First-principles data

BaClBr(1 0 0) surface (space group P4/nmm), 4.9 Å film / rev-vdW-DF2 / ionization energy 7.53 eV
indium gallium nitride InGa3N4 (space group Pm), Ga-site Si (site 3 of 3), 8.33% Si / PBEsol / computed max. energy gap near EF 0.989 eV / computed gap between the highest occupied and lowest unoccupied levels 0.000 eV [lab value: InGa3N4 (alloy, P63mc): band gap = 2.55 eV (film, 105 nm, 295 K, optical transmission)]
TaSiC2 (space group P3m1), neutral Si vacancy defect (site 4 of 4), 48-atom cell, from the pure elements / LDA (remark: doubtful: it includes the strain energy of another functional's geometry) / formation energy E_f 7.32 eV
indium gallium phosphide InGa2P3 (space group P63mc), neutral Ga vacancy defect (site 1 of 2), 36-atom cell, from the pure elements / r2SCAN+D4+SOC (remark: doubtful: it includes the strain energy of another functional's geometry) / formation energy E_f 4.80 eV